Simulation summary

- tetragonal BaAu$_2$BAs (space group I4mm): r2SCAN-L average volume per atom 24.0 Å³ per atom
- tetragonal ZnGa$_2$Se$_4$ (space group P$\bar{4}$2m): HISS average volume per atom 23.8 Å³ per atom
- trigonal MgZn$_2$F$_6$ (space group P$\bar{3}$1m), 8 GPa: SevenNet-l3i5+D3(BJ) (machine-learned potential) average volume per atom 10.6 Å³ per atom
- ZrAl3-type Pd$_3$In (space group I4/mmm): hybrid DFT (HSE06) average volume per atom 16.0 Å³ per atom
- orthorhombic La$_2$AlGa (space group Amm2): DFT (r2SCAN) average volume per atom 28.9 Å³ per atom
- Ba2SrS3 (space group P-3m1): DFT (LDA) average volume per atom 29.2 Å³ per atom
- orthorhombic ZrRhPdPt (space group Pmmm): DFT (r2SCAN) average volume per atom 15.8 Å³ per atom
- tetragonal La$_2$ScCu (space group P4mm): N12 average volume per atom 26.6 Å³ per atom
- tetragonal Ca$_2$AgAu$_3$In$_2$ (space group P$\bar{4}$m2): hybrid DFT (HSE06) average volume per atom 21.6 Å³ per atom
- TaNbNi (space group Cmmm): DFT (PBEsol) average volume per atom 15.1 Å³ per atom
- hexagonal CaCdAsH (space group P6$_3$mc), +1% uniaxial deformation along [11$\bar{2}$0]: DFT (PBEsol) average volume per atom 19.6 Å³ per atom
- CsPbCO3F (space group P-6m2): hybrid DFT (HSE06) average volume per atom 18.3 Å³ per atom [experimental value: volume = 18.35 Å³/atom (293 K, diffraction)]
- tetragonal Rb$_2$ZnGeSe$_4$ (space group I$\bar{4}$2m): DFT (PBEsol) average volume per atom 27.3 Å³ per atom
- rhombohedral Mo$_2$Mn$_3$Si (space group R$\bar{3}$m): DFT (PBEsol) average volume per atom 12.3 Å³ per atom
- triclinic Cd$_2$Hg$_4$Se$_3$S$_3$ (space group P1): hybrid DFT (HSE06) average volume per atom 27.5 Å³ per atom
- InGaAl3As5 (indium gallium aluminum arsenide) (space group R3m, #160): DFT (r2SCAN) average volume per atom 23.9 Å³ per atom